TiAgAl2 (space group P4/mmm), (110) surface, 4.1 Å film by GGA-PBEsol -> work function 4.1 eV
AlB2-type hafnium diboride, oxygen atom occupying a boron lattice site (O_B), 1 out of 16 by rSCAN -> density of states within about 0.4 eV of the Fermi level 0.159 states/eV per atom
ordered CdS0.2Se0.4Te0.4 (space group R3m) by GGA-PBE -> formation energy -0.5 eV/atom
ZrGe (space group Pnma), (100) surface, 7.1 Å film by GGA-PBE -> density of states within about 0.2 eV of the Fermi level 0.534 states/eV per atom
Rb2KF3 (space group C2/c) by PBE+D3(BJ) -> calculated band gap 5.9 eV
PdCo2 (space group P-3m1) by LDA (VWN) -> calculated band gap 0.0 eV
CoAg (space group R-3m), (11-20) surface, 8.0 Å film by GGA-PBEsol -> density of states within about 0.2 eV of the Fermi level 1.151 states/eV per atom, spin polarisation near the Fermi level -69.79 %, largest spin moment on one atom 1.809 μB
Fe3Sn (space group Fm-3m), (110) surface, 8.4 Å thick by GGA-PBEsol -> surface energy 1.7 J/m2
In2NP (space group P3m1) by GGA-PBEsol -> volume 20 Å³/atom
SrCd2P2 (space group P-3m1), (0001) surface, 7.3 Å thick by WC (remark: doubtful: it includes the strain energy of another functional's geometry) -> surface energy 0.5 J/m2
Zr3S2Se4 (space group P-3m1) by r2SCAN+D3(BJ) -> lattice constant a 3.747 Å, lattice constant c 18.18 Å
ordered Ge0.75Si0.25 (space group R3m), (11-20) surface, d_slab = 6.0 Å, hydrogen termination by GGA-PBEsol -> surface energy relative to the bulk and H2 molecules 0.309 J/m²
ordered Cd0.6Zn0.4S0.6Se0.4 (space group P1) by PET-OMAD-S (machine-learned potential) -> volume 24 Å³/atom
ordered Sn0.5Ge0.5Si2N4 (space group Pm) by PBE+D3 -> calculated widest gap near the Fermi level 2.652 eV, calculated gap between filled and empty levels 2.652 eV
InBP2 (space group P3m1), (11-20) surface, 3.7 Å thick by DFT-LDA -> ionization potential 5.5 eV
rock-salt vanadium monocarbide (space group Fm-3m) by DFT-LDA -> density of states within about 0.4 eV of the Fermi level 0.580 states/eV per atom
tantala (space group Pmmn), (010) surface, 13.0 Å thick by rev-vdW-DF2 -> calculated smallest direct gap 2.056 eV [observed: bulk Ta2O5 (Amm2): band gap 4.0 eV (powder, diffuse reflectance)]
L10 AuCu (space group P4/mmm), (110) surface, 16.0 Å film by r²SCAN -> density of states within about 0.2 eV of the Fermi level 0.296 states/eV per atom
rock-salt lanthanum antimonide (space group Fm-3m), (001) surface, 16.4 Å thick by GGA-PBE -> work function 3.8 eV
MnCoPd2 (space group Pmmm), (110) surface, 6.7 Å film by GGA-PBE -> magnetic moment 1.7 μB/atom
IrCoAl2 (space group Fm-3m), (110) surface, 8.3 Å thick by WC (remark: doubtful: it includes the strain energy of another functional's geometry) -> surface energy 2.2 J/m2
ordered Si0.5Ge0.5 (space group C2/m) by GGA-PBE (remark: doubtful: it includes the strain energy of another functional's geometry) -> formation energy 0.0 eV/atom
La2Si3N4O3 (space group P-42_1m), (100) surface, 11.7 Å thick by GGA-PBEsol -> electron affinity 2.2 eV
MoGeSi (space group I4mm) by PBEsol+SOC -> density of states within about 0.2 eV of the Fermi level 0.126 states/eV per atom
chromium difluoride (space group P2_1/c), oxygen atom occupying a fluorine lattice site (O_F), biaxial ε∥ = -1.2% on (100), 4.17% O by GGA-PBE -> calculated gap between filled and empty levels 0.304 eV
cotunnite-type calcium fluoride by GGA-PBEsol -> formation energy -3.9 eV/atom [observed: CaF2 (fluorite, Fm-3m): formation enthalpy -1215 kJ/mol (298 K)]
Ge2SiC (space group P3m1), (11-20) surface, 5.2 Å thick by GGA-PBEsol -> work function 4.8 eV
TiGeSi2O8 (space group Immm), neutral silicon vacancy (V_Si), 36-atom supercell by GGA-PBEsol (remark: doubtful: the moment doesn't fit the electron count, so bands are partly filled on this k-mesh) -> net spin moment of the cell 3.763 μB, largest spin moment on one atom 0.532 μB
AuCu3-type ScPd3 by GGA-PBE (remark: doubtful: it includes the strain energy of another functional's geometry) -> formation energy -0.8 eV/atom
ordered InSe0.5S0.5 (space group R3m), two-dimensional structure, 2L by rev-vdW-DF2 -> electron affinity 4.8 eV
ordered RuGe0.5Si0.5 (space group P2_1), (100) surface, 14.4 Å thick by SevenNet-l3i5 (machine-learned potential) -> surface energy 1.5 J/m2
In3TeSeS (space group Cm) by HSE06@PBE -> calculated band gap 0.8 eV